Computed values

## ScPtPd₂ in No. 123, under 15 GPa
rev-vdW-DF2 results
remark: without LO-TO splitting
highest zone-center phonon frequency: 259 cm⁻¹

## CsRbAuCl in F-43m
r2SCAN0 results
calculated smallest direct gap: 4.946 eV

## IrNi in No. 59
r2SCAN+rVV10 results
volume: 12 Å³ per atom

## In₂Al₃P₄Sb in No. 8
MACE-MPA-0 (machine-learned potential) results
bulk modulus: 77 GPa

## HfMn₃CuZn in No. 160
MACE-MPA-0 (machine-learned potential) results
volume: 13 Å³ per atom

## Hf₂IrAg in No. 123
HSE results
density of states within about 0.2 eV of the Fermi level: 0.476 states/eV per atom
mean Fermi velocity: 3.945 10⁵ m/s
shear modulus (Hill average): 71.56 GPa
Young's modulus (Hill average): 188.7 GPa
elastic constant C11: 310.3 GPa
elastic constant C12: 92.89 GPa

## ZrCdGa₂ in No. 123
r²SCAN results
volume: 18 Å³ per atom

## CoIn2 in P4/mmm
PET-OMat-S (machine-learned potential) results
formation energy: 0.0 eV per atom

## hcp K in P63/mmc
r²SCAN results
elastic constant C13: 1.53 GPa
elastic constant C33: 7.22 GPa
elastic constant C44: 0.96 GPa
Poisson's ratio (Hill average): 0.342
longitudinal speed of sound in a polycrystal: 2.464 km/s
transverse speed of sound in a polycrystal: 1.206 km/s
experiment: K (Im-3m): longitudinal speed of sound = 2.597 km/s; K (bcc, Im-3m): Poisson's ratio = 0.35, transverse speed of sound = 1230 m/s, or 1.23 km/s

## TaTiNi₂Ge₄ in No. 99, under 10 GPa
PET-OMat-S (machine-learned potential) results
volume: 14 Å³ per atom

## CsAu₃S₂ in No. 164
HSE results
lattice constant a: 6.380 Å
lattice constant c: 5.586 Å
density: 6.644 g/cm³
mean distance to the nearest neighbour: 2.589 Å
experiment: a = 6.192, c = 5.08 Å (diffraction)

## Ca₃V₂O₈ in No. 12
HSE results
formation energy: -2.9 eV per atom
experiment: Ca3V2O8 (R3c): formation enthalpy = -3782.5 kJ/mol (298 K)

## PdNO₂F₆ in No. 65, under 1.5 GPa
r2SCAN+D3(BJ) results
net magnetic moment: 0.1 μB per atom

## monoclinic Cu₂GeS₃, -0.75% (001) biaxial strain
GGA-PBEsol results
remark: without LO-TO splitting
highest zone-center phonon frequency: 395 cm⁻¹

## ordered Mg₀.₅Hg₀.₅Te in No. 12
PET-MAD-S 1.6 (machine-learned potential) results
formation energy: -0.5 eV per atom

## Cs₂AuH₅ in No. 107
HSE results
calculated smallest direct gap: 2.326 eV

## Sr₂CuO₃ in No. 71
r²SCAN results
lowest optical phonon at the zone centre (negative if imaginary): 120.0 cm⁻¹

## Nb₃MoRu₂ in No. 123
DFT-LDA results
remark: doubtful: it includes the strain energy of another functional's geometry
formation energy: -0.2 eV per atom

## trigonal silver fulminate (AgNCO) in No. 148, under 12 GPa
r2SCAN+D3(BJ)-ATM results
lowest optical phonon at the zone centre (negative if imaginary): -42.59 cm⁻¹
mean electronic relative permittivity: 4.517
long-wavelength refractive index (mean over directions): 2.125
birefringence (extraordinary less ordinary index): 0.557

## ordered Sn₀.₅Si₀.₅Pb in No. 160
HISS results
calculated band gap: 0.0 eV

## iridarsenite (IrAs₂)
mBJ results
calculated band gap: 0.9 eV
experiment: optical gap = 1.0 eV (arsenopyrite type, powder, 298 K, approximate value, diffuse reflectance)

## Ca₄Sn₂Se₅S in No. 5
GGA-PBEsol results
volume: 25 Å³ per atom

## TiW₂NbC₂ in No. 6
MACE-MPA-0 (machine-learned potential) results
volume: 13 Å³ per atom

## NaRuF₆ in No. 148
HISS results
remark: doubtful: it relaxed to a cell whose proportions differ from the given one's by over 8%
elastic constant C33: 15.94 GPa
elastic constant C44: 7.80 GPa
largest spin moment on one atom: 1.962 μB
Poisson's ratio (Hill average): 0.026
longitudinal speed of sound in a polycrystal: 2.101 km/s
transverse speed of sound in a polycrystal: 1.466 km/s

## Cr₄N in No. 65
r²SCAN results
remark: doubtful
lowest optical phonon at the zone centre (negative if imaginary): -89.06 cm⁻¹

## Cs₂PbCl₆ in No. 164
HISS+SOC results
remark: without LO-TO splitting
highest zone-center phonon frequency: 292 cm⁻¹

## BaSrTe2O8 in R-3
AM05 results
volume: 17 Å³ per atom

## ZrTiN in No. 65
HISS results
volume: 14 Å³ per atom

## GaAlAsSb in R3m, +1.5% shear strain between [11-20] and [0001]
r²SCAN results
energy relative to the unstrained cell: 0.614 meV/atom
shear stress: 0.505 GPa

## Na₂CdSiSe₄ in No. 82
r²SCAN results
lowest optical phonon at the zone centre (negative if imaginary): 44.25 cm⁻¹
mean electronic relative permittivity: 4.589
long-wavelength refractive index (mean over directions): 2.142
birefringence (extraordinary less ordinary index): 0.018

## BaPtSn₃ in No. 107
HSE results
remark: without LO-TO splitting
highest zone-center phonon frequency: 171 cm⁻¹

## HfZrTiN₃ in No. 156
GGA-PBEsol results
bulk modulus: 276 GPa